First-principles data

We ran PET-OMAD-S (machine-learned potential) on Ge2 Pb1 Si1 (Ima2) (ordered variant in C2) and found that its formation energy is 0.22 eV per atom.

When anhydrite (CaSO4) (Cmcm) (-0.8% uniaxial strain along [100]) is calculated with LDA, the hole effective mass mh* harmonically averaged over directions is 3.046 m_0, the E(ε) − E(0) is 0.410 meV atom⁻¹ and the longitudinal stress in uniaxial tension (+) or compression (−) is -1.326 GPa.

When Hf2N2O (P2) is calculated with PBEsol, the formation energy is -2.30 eV per atom.

When ordered chalcopyrite ZnSnP₂ is calculated with RPBE, the theoretical lowest direct band-gap energy E_dir is 1.020 eV. As measured, it has a band gap of 1.45 eV (chalcopyrite).

When cubic K₂SiF₆ (+1.6% [001] uniaxial strain) is calculated with PET-OMat-S (machine-learned potential), the E(ε) − E(0) is 0.273 meV atom⁻¹ and the longitudinal stress in uniaxial tension (+) or compression (−) is 0.351 GPa.

We ran LDA on ordered Ge₀.₆₂₅Si₀.₃₇₅ (R3m) and found that its average volume per atom is 21.6 Å3/atom.

When Ca4 O5 Zn1 (I4/mmm) is calculated with rigid-ion Morse (force field), the C44 is 51.26 GPa, the isotropic Poisson ratio (VRH) is 0.265, the speed of sound (longitudinal, polycrystalline) is 7.390 km/s, the S-wave velocity of the polycrystalline material is 4.176 km/s and the ΘD (elastic) is 589.6 K.

When Cs2 F4 Hg1 (I4/mmm) ((001) biaxial strain, ε = +1.5%) is calculated with LDA (remark: without LO-TO splitting), the top zone-centre optical mode is 364 1/cm.

When α-LiAlO₂ (R3̄m) ((0001) biaxial strain, ε = +1.2%) is calculated with SevenNet-l3i5 (machine-learned potential), the E(ε) − E(0) is 3.300 meV atom⁻¹ and the mean in-plane stress σ∥ (positive = tensile) is 5.178 GPa.

We ran PBE+D3(BJ) on ordered HfSe₁.₄Te₀.₆ (P3m1) and found that its electronic DOS in a window of about ±0.4 eV centered on the Fermi energy is 0.188 states/eV per atom.

We ran rev-vdW-DF2 on 1T-PtS2 (P-3m1) (on the lattice of PtSe2) (remark: without LO-TO splitting) and found that its top zone-centre optical mode is 305 1/cm. Measurements on PtS2 (P-3m1) find a highest zone-centre phonon of 343 cm⁻¹ (film, Raman).

We ran LDA on WMoTe4 (Pmmn) (+1.5% uniaxial strain along [001], other dimensions held) and found that its hole effective mass mh* harmonically averaged over directions is 1.245 m_0.

We ran LAK on beta-LiAlH₄ and found that its average volume per atom is 9.4 Å3/atom. When LiAlH4 (P21/c) is measured, the volume is 11.47 Å³/atom (diffraction).

When ordered AlAs₀.₇₅P₀.₂₅ (P4̄3m) is calculated with PBE, the static dielectric constant κ is 11.3.

When Bi2 S1 Te2 (R3̄m) ((0001) biaxial strain, ε = +2.4%) is calculated with PBE+D3(BJ), the lattice strain Δd/d0 of the (0001) planes is -2.823 %.

We ran SevenNet-l3i5 (machine-learned potential) on ordered Na₀.₅Li₀.₅O (P3m1) and found that its C11 is 89.86 GPa, its C12 is 118.9 GPa, its C13 is 21.59 GPa, its C33 is 84.03 GPa and its C44 is 18.43 GPa.

We ran rigid-ion Morse (force field) on Ge1 Mg2 O6 Sn1 (R3) and found that its average volume per atom is 10.7 Å3/atom.

We ran HSE06@PBE on K6 Te4 Zn1 (P6₃mc) and found that its theoretical bandgap is 2.29 eV.

When N2 Si1 Zn1 (P3m1) (+2% [0001] uniaxial strain) is calculated with PET-MAD-S 1.6 (machine-learned potential), the E(ε) − E(0) is 4.829 meV atom⁻¹ and the longitudinal stress in uniaxial tension (+) or compression (−) is 7.235 GPa.

When Pb3 S8 Si1 (R3̄m) ((0001) biaxial strain, ε = +1.6%) is calculated with r2SCAN+rVV10, the electronic DOS in a window of about ±0.4 eV centered on the Fermi energy is 0.232 states/eV per atom.

We ran LDA on TaNbO5 (Pm) and found that its formation energy is -3.11 eV per atom.

When Ta6O13 (C2/m) (+1.6% biaxial strain in the (001) plane) is calculated with PBE, the average volume per atom is 14.1 Å3/atom.

When a nanosheet of ordered CoCl₁.₅Br₁.₅ is calculated with PBE, the lowest zone-centre optic mode frequency (negative when imaginary) is 86.95 1/cm.

We ran PBEsol on Ag2 Cl6 Li1 Sc1 (Fm3̄m) (at 6 GPa) and found that its average volume per atom is 19.6 Å3/atom.